2H-tin disulfide [P$\bar{3}$m1, No. 164], biaxial ε$_∥$ = -2.4%, (0001) plane; hybrid DFT (HSE06); computed minimum vertical band gap: 2.739 eV; vs experiment: unstrained SnS2 (CdI2 type (C6), P-3m1): smallest direct gap = 2.88 eV (direct transition, optical absorption)
Li$_2$PdIn [F$\bar{4}$3m, No. 216], [111] axis strained uniaxially by -2%; DFT (PBE); volume: 16.3 A^3/atom
InGa3O6 [R3], +1.5% uniaxial strain along [0001]; PET-OMAD-S (machine-learned potential); volume: 10.5 A^3/atom
Rb$_2$O$_6$IBr [R3m, No. 160]; DFT (r2SCAN); volume: 18.5 A^3/atom
HfNb$_5$N$_6$ [Cmmm, No. 65]; DFT (PBE); volume: 11.0 A^3/atom
Mo$_2$Al$_3$ [I4/mmm, No. 139]; DFT (LDA); volume: 14.8 A^3/atom
ordered WS$_{0.5}$Se$_{1.5}$, two-dimensional crystal; DFT (PBEsol); computed minimum vertical band gap: 1.692 eV
ordered W$_{0.5}$Mo$_{0.5}$O$_3$ [P4/n, No. 85], biaxial ε$_∥$ = +1%, (001) plane; SevenNet-l3i5 (machine-learned potential) (remark: doubtful); volume: 14.6 A^3/atom
W$_3$Al$_5$ [Pmmm, No. 47], at the lattice parameters of Ta$_3$Al$_5$; DFT (r2SCAN); computed bandgap energy: 0.00 eV
Cs4InVP4 [I222]; MACE-MPA-0 (machine-learned potential); ΔH$_f$: -0.39 eV/atom
InAg$_7$O$_4$ [C2/m, No. 12]; DFT (PBEsol); D(E) averaged from about 0.4 eV below to about 0.4 eV above E$_F$: 0.094 states/eV per atom
Ga2CO [P3m1]; DFT (PBEsol); a: 3.301 angstrom; lattice constant c: 5.227 angstrom; density: 5.638 g/cc; ⟨d$_{NN}$⟩: 1.968 angstrom; minimum first-shell distance around O: 2.044 angstrom; longest O–X distance (X = first-shell neighbor): 2.112 angstrom
CoPtPAs [Pmm2, No. 25]; DFT (PBEsol); ΔH$_f$: -0.31 eV/atom
TaRu2Al [P4/mmm], +0.75% shear strain between [100] and [001]; PET-OMAD-S (machine-learned potential); strain energy per atom: 0.298 meV per atom; shearing stress (τ): 0.870 GPa
GeSi2O6 [C2], +1.2% uniaxial strain along [001]; HSE06@PBE; computed minimum vertical band gap: 6.836 eV
SnSi2Ge3 [C222]; GFN1-xTB (tight binding); volume: 24.4 A^3/atom
TiSnS$_4$, two-dimensional crystal; DFT (PBEsol); D(E) averaged from about 0.2 eV below to about 0.2 eV above E$_F$: 0.134 states/eV per atom
PtPb$_4$ [Ccce, No. 68]; PET-MAD-S 1.6 (machine-learned potential) (remark: without LO-TO splitting); ω$_{max}$(Γ): 107 cm-1
VSi$_3$C$_4$ [P3m1, No. 156], at the lattice parameters of ZrSi$_3$C$_4$; HSE03; largest atomic spin magnetic moment: 0.928 μ_B
titanium dioxide (TiO$_2$) [P3$_2$21, No. 154], at the lattice parameters of GeO$_2$; hybrid DFT (HSE06); computed minimum vertical band gap: 5.380 eV; vs experiment: unstrained TiO2 (anatase, I41/amd): smallest direct gap = 3.98 eV (experiment quoted from earlier work)
BaMnSb$_2$ [I4/mmm, No. 139], +1.8% shear deformation between [110] and [001]; DFT (PBE) (remark: not the ground state); ⟨d$_{NN}$⟩: 3.057 angstrom; minimum first-shell distance around Sb: 2.737 angstrom; longest Sb–X distance (X = first-shell neighbor): 3.174 angstrom
β′-AgZn [Pm$\bar{3}$m, No. 221]; DFT (PBE); D(E) averaged from about 0.2 eV below to about 0.2 eV above E$_F$: 0.242 states/eV per atom; average band velocity magnitude at E$_F$: 14.12 10⁵ m/s
TiCo [Pm$\bar{3}$m, No. 221]; DFT (PBEsol); D(E) averaged from about 0.2 eV below to about 0.2 eV above E$_F$: 1.114 states/eV per atom; average band velocity magnitude at E$_F$: 3.274 10⁵ m/s; near-E$_F$ spin polarization: 10.05 %; largest atomic spin magnetic moment: 0.747 μ_B; direction-averaged Drude plasma frequency: 5.405 eV; product of resistivity and electron mean free path, averaged over directions: 6.632 10⁻¹⁶ Ω m²
CdZn5O6 [Cm], -2% uniaxial strain along [100]; DFT (PBE); m$_e$*: 0.10 mₑ